{"formula": "Zr₄InCdC₂", "sg": "No. 187", "xc": "hybrid DFT (HSE06)", "remark": "doubtful: it includes the strain energy of another functional's geometry", "heat of formation [eV/atom]": -0.8}
{"formula": "Ag₃Zn₂F₇", "sg": "No. 139", "case": "at 16 GPa", "xc": "hybrid DFT (HSE06)", "E_onset (α = 10 μm⁻¹) [eV]": 6.125, "reflectivity R(λ = 589 nm) [%]": 5.793, "refractive index at 589 nm": 1.634, "589 nm extinction coefficient": 0.000, "refractive index at 193 nm": 1.867, "193 nm extinction coefficient": 0.245}
{"formula": "Ti₂FePt", "sg": "No. 123", "xc": "SevenNet-l3i5 (machine-learned potential)", "remark": "doubtful: it relaxed to a cell whose proportions differ from the given one's by over 8%", "mean atomic volume [Å3/atom]": 14}
{"formula": "Ag₅In₄", "sg": "No. 139", "xc": "PET-OMAD-S (machine-learned potential)", "mean atomic volume [Å3/atom]": 19}
{"formula": "Pt₄Te₃Se₅", "sg": "No. 6", "xc": "MS-B86bl", "computed band gap [eV]": 0.0}
{"formula": "BNH₅Br", "sg": "No. 36", "case": "on the lattice of BNH5Cl", "xc": "HLE17", "E_onset (α = 10 μm⁻¹) [eV]": 7.171, "reflectivity R(λ = 589 nm) [%]": 5.921, "refractive index at 589 nm": 1.643, "589 nm extinction coefficient": 0.000, "refractive index at 193 nm": 1.933, "193 nm extinction coefficient": 0.000}
{"formula": "WPS₅", "sg": "No. 15", "xc": "r²SCAN+SOC", "remark": "doubtful: it includes the strain energy of another functional's geometry", "heat of formation [eV/atom]": -0.3}
{"formula": "Rb2InAsBr6", "sg": "R-3", "xc": "SCAN", "heat of formation [eV/atom]": -1.3}
{"formula": "PdNi₃GeSi₃", "sg": "No. 146", "case": "-1% uniaxial strain along [11-20]", "xc": "DFT (r2SCAN)", "mean atomic volume [Å3/atom]": 12}
{"formula": "Ni₂Co₃Ru₅", "sg": "No. 38", "case": "Amm2 order with 60% unlike pairs", "xc": "DFT (PBEsol)", "spin polarization near EF [%]": -11.20, "maximum spin magnetic moment on a single atom [μB]": 1.050}
{"formula": "SnPtS₂Te₂", "sg": "No. 10", "case": "-1.2% biaxial strain in the (001) plane", "xc": "rev-vdW-DF2", "longest Pt–neighbour distance in the first coordination sphere [Å]": 2.708, "lattice strain Δd/d0 of the (001) planes [%]": 0.867}
{"formula": "MgZn₃SeSTe₂", "sg": "No. 8", "xc": "GLLB-SC", "electron effective mass [m0]": 0.14}
{"formula": "zinc-blende beryllium monosulfide", "sg": "No. 216", "case": "+1.5% biaxial strain in the (111) plane", "xc": "DD-RSH-CAM", "computed smallest direct gap [eV]": 7.158}
{"formula": "HfZrSeO₅", "sg": "No. 6", "xc": "r²SCAN+D3(BJ)", "mean atomic volume [Å3/atom]": 13}
{"formula": "Ru₅Pt₄", "sg": "No. 139", "case": "+1% uniaxial strain along [110]", "xc": "DFT (PBEsol)", "DOS within ~0.2 eV of EF [states/eV per atom]": 0.876, "strain energy Es [meV atom⁻¹]": 1.634, "longitudinal stress in uniaxial tension (+) or compression (−) [GPa]": 3.694}
{"formula": "Ga₂SeTe₂", "sg": "No. 44", "case": "+2.25% uniaxial strain along [100]", "xc": "hybrid DFT (HSE06)", "computed smallest direct gap [eV]": 1.895, "strain energy Es [meV atom⁻¹]": 2.850, "longitudinal stress in uniaxial tension (+) or compression (−) [GPa]": 1.406, "measured": "unstrained Ga2SeTe2 (defect zincblende, vacancies without long-range order, F-43m): band gap = 1.27 eV (optical transmission and reflectance)"}
{"formula": "FeCo3Ni", "sg": "P21/m", "xc": "hybrid DFT (HSE06)", "computed band gap [eV]": 0.0}
{"formula": "CrSn2", "sg": "P6222", "case": "+1.5% biaxial strain in the (0001) plane, other dimensions held", "xc": "DFT (PBEsol)", "DOS within ~0.2 eV of EF [states/eV per atom]": 0.712, "spin polarization near EF [%]": 7.74, "maximum spin magnetic moment on a single atom [μB]": 2.614, "strain energy Es [meV atom⁻¹]": 3.684, "average of the two in-plane principal stresses (tension taken as positive) [GPa]": 2.220}
{"formula": "Ba2Y2O5", "sg": "C2/m", "xc": "DFT (r2SCAN)", "E_onset (α = 10 μm⁻¹) [eV]": 4.985, "reflectivity R(λ = 589 nm) [%]": 11.78, "refractive index at 589 nm": 2.045, "589 nm extinction coefficient": 0.000, "refractive index at 193 nm": 2.561, "193 nm extinction coefficient": 0.688}
{"formula": "Sc₄VP₅", "sg": "No. 71", "xc": "DFT (PBEsol)", "DOS within ~0.2 eV of EF [states/eV per atom]": 0.456, "spin polarization near EF [%]": 48.83, "maximum spin magnetic moment on a single atom [μB]": 1.110}
{"formula": "CrPtPd₆", "sg": "No. 123", "xc": "HSE03", "computed band gap [eV]": 0.0}
{"formula": "C₁₂H₁₀Cl₂HgN₂O₄", "sg": "No. 2", "case": "at 1 GPa", "xc": "r²SCAN+D3(BJ)", "longest N–neighbour distance in the first coordination sphere [Å]": 1.336, "volumetric strain [%]": -5.568}
{"formula": "HoSe (holmium monoselenide)", "sg": "No. 139", "xc": "DFT (PBEsol)", "remark": "doubtful: the result may have an error that comes from the set-up or the analysis", "minimum first-shell distance around Ho [Å]": 2.865}
{"formula": "Ba₂CN₂H₂", "sg": "No. 164", "xc": "B1WC", "mean atomic volume [Å3/atom]": 20}
{"formula": "Ag₂CuIn₂", "sg": "No. 12", "xc": "PET-OMat-S (machine-learned potential)", "bulk modulus K [GPa]": 72}
{"formula": "VW₃S₇Te", "sg": "No. 156", "xc": "HISS", "computed band gap [eV]": 0.0}
{"formula": "Li₂MgPbS₄", "sg": "No. 82", "xc": "mBJ", "computed band gap [eV]": 2.4}
{"formula": "KIn₃I₄", "sg": "No. 65", "xc": "DFT (PBEsol)", "computed smallest direct gap [eV]": 1.123}
{"formula": "Li₂CdSiSe₃Te", "sg": "No. 8", "case": "at 0.5 GPa", "xc": "SevenNet-l3i5 (machine-learned potential)", "bulk modulus K [GPa]": 33}
{"formula": "NbV₂Sb", "sg": "No. 40", "xc": "hybrid DFT (HSE06)", "computed band gap [eV]": 0.0}
{"formula": "CsTaSb2O8", "sg": "C2/m", "xc": "hybrid DFT (HSE06)", "heat of formation [eV/atom]": -1.8}
{"formula": "VWCN", "sg": "No. 156", "case": "+1.6% uniaxial strain along [1-100]", "xc": "DFT (PBEsol)", "mean atomic volume [Å3/atom]": 10}